First-principles data

## Bi2O2Se (I4/mmm), under 5 GPa
hybrid DFT (HSE06) results
volume: 17.5 Å³ per atom
observed: Bi2O2Se (I4/mmm) at ambient pressure: volume = 18.49 Å³/atom (diffraction)

## Ti2MoPt (P4/mmm)
mBEEF results
volume: 15.3 Å³ per atom

## Ga4PAsSb2 (P3m1)
DFT (PBEsol) results
volume: 24.9 Å³ per atom

## CaCuO2 (P4/mmm), +1.5% uniaxial deformation along [110]
hybrid DFT (HSE06) results
volume: 11.8 Å³ per atom

## Nb2Si (I4/mcm)
SevenNet-l3i5 (machine-learned potential) results
volume: 16.5 Å³ per atom

## HfAuCoZn (F-43m)
hybrid DFT (HSE06) results
remark: not the ground state
volume: 16.2 Å³ per atom

## CdZn3STe3 (Amm2)
Stillinger-Weber (force field) results
volume: 27.4 Å³ per atom

## AgRuAu2 (I-4m2)
HSE12s results
volume: 17.2 Å³ per atom

## MoWS2Se2 (Cm)
BEEF-vdW results
volume: 21.0 Å³ per atom

## Sc2C (P-3m1), -1% (0001) biaxial strain
DFT (r2SCAN) results
volume: 17.7 Å³ per atom

## Cd2HgZnTe4 (P3m1)
hybrid DFT (HSE06) results
volume: 33.8 Å³ per atom

## LiSrZnF6 (P312), +0.75% (0001) biaxial strain
DFT (PBEsol) results
volume: 13.4 Å³ per atom

## Nb5Fe (P4/mmm), -0.8% (001) biaxial strain
DFT (r2SCAN) results
volume: 16.8 Å³ per atom

## Ba2Ca4HfO8 (I4/mmm)
DFT (r2SCAN) results
volume: 17.0 Å³ per atom

## Au2In2Sb (P-3m1), -4.5% uniaxial deformation along [11-20]
DFT (PBEsol) results
volume: 23.4 Å³ per atom

## Al5As2Sb3 (Imm2)
PET-OMat-S (machine-learned potential) results
volume: 27.4 Å³ per atom

## TaPd2 (Immm)
r2SCAN+SOC results
volume: 15.5 Å³ per atom
observed: volume = 15.36 Å³/atom (diffraction)

## Cd3Zn2SeSTe3 (Cm)
hybrid DFT (HSE06) results
volume: 29.2 Å³ per atom

## Zr2Al (I4/mcm)
HISS results
volume: 21.1 Å³ per atom

## GeSe2 (I-42d), +1.5% (110) biaxial strain
DFT (PBEsol) results
volume: 27.2 Å³ per atom

## KSr2SbO (P4/mmm)
vdW-DF-C09 results
volume: 26.0 Å³ per atom

## W8Hg (I4/mmm), +3.6% uniaxial deformation along [001]
SG4 results
volume: 16.4 Å³ per atom

## gamma-H4NBr, -0.75% uniaxial deformation along [100]
PET-OMAD-S+D3(BJ) (machine-learned potential) results
volume: 10.2 Å³ per atom
observed: unstrained H4NBr (P4/nmm): volume = 11.70 Å³/atom (diffraction)

## Mo2WB2 (P4/mbm)
DFT (PBEsol) results
volume: 11.3 Å³ per atom

## Ge (P-62m)
DFT (PBEsol) results
volume: 18.4 Å³ per atom
observed: Ge (Fd-3m): volume = 22.64 Å³/atom (298 K, diffraction)

## VWIrCu (Pmmm)
DFT (r2SCAN) results
volume: 13.6 Å³ per atom

## Te2O3F2 (P-1), -1% biaxial strain in the (001) plane
HSE06+D3(BJ) results
volume: 14.1 Å³ per atom

## CuIr3 (Cmmm), +1.2% uniaxial deformation along [100]
PET-OMat-S (machine-learned potential) results
volume: 14.1 Å³ per atom

## LiTlGeF6 (P312)
DFT (PBEsol) results
volume: 15.5 Å³ per atom

## LuGa2AlO6 (R-3)
MACE-MPA-0 (machine-learned potential) results
volume: 11.0 Å³ per atom

## SrMg2PAs (P3m1)
PET-OMat-S (machine-learned potential) results
volume: 24.5 Å³ per atom

## Ba2TlTaO6 (Fm-3m)
PET-OMat-S (machine-learned potential) results
volume: 15.5 Å³ per atom